First-principles data

According to PBE, KAg2SbS4 (space group I-42m) has a cell volume per atom of 26.6 Å³ per atom. When it is measured, the volume is 25.01 Å³/atom (diffraction).

At the PBEsol level, tetragonal rutile SnO2 shows a cell volume per atom of 12.1 Å³ per atom. As measured, it has a volume of 11.91 Å³/atom (diffraction).

At the SevenNet-l3i5 (machine-learned potential) level, hexagonal Mn2InSb (space group P-6m2, no. 187) shows a cell volume per atom of 19.4 Å³ per atom.

According to PBEsol, hexagonal TbCuIn (space group P-62m, no. 189) (biaxially strained by -0.75% in the (0001) plane) has a cell volume per atom of 20.3 Å³ per atom.

At the PBEsol level, hexagonal Zr4Al3C6 (space group P63/mmc, no. 194) (+1% strain applied along the [11-20] axis) shows a cell volume per atom of 12.2 Å³ per atom.

At the PET-OMat-S (machine-learned potential) level, trigonal PtBi2 (space group P31m, no. 157) (biaxially strained by -1.5% in the (0001) plane) shows a cell volume per atom of 27.1 Å³ per atom. Experimentally, unstrained PtBi2 (Pa-3) has a volume of 25.08 Å³/atom (diffraction).

According to PBEsol, tetragonal SnSi2 (space group I4/mmm, no. 139) has a cell volume per atom of 18.7 Å³ per atom.

At the r2SCAN level, IrPt (space group Cmmm) shows a cell volume per atom of 15.1 Å³ per atom.

At the PBEsol level, trigonal Hf2ZrCN2 (space group P-3m1, no. 164) (+1% strain applied along the [0001] axis) shows a cell volume per atom of 11.9 Å³ per atom.

According to PBEsol, tetragonal TeMoO6 (space group P4/mbm, no. 127) (under 10 GPa) has a cell volume per atom of 12.0 Å³ per atom.

According to PBE, trigonal InGa2PAs2 (space group P3m1, no. 156) (-2.4% strain applied along the [1-100] axis) has a cell volume per atom of 24.3 Å³ per atom.

According to MACE-MPA-0 (machine-learned potential), tetragonal Mn2FeNi (space group P4/mmm, no. 123) (biaxially strained by -2.25% in the (100) plane) has a cell volume per atom of 12.0 Å³ per atom.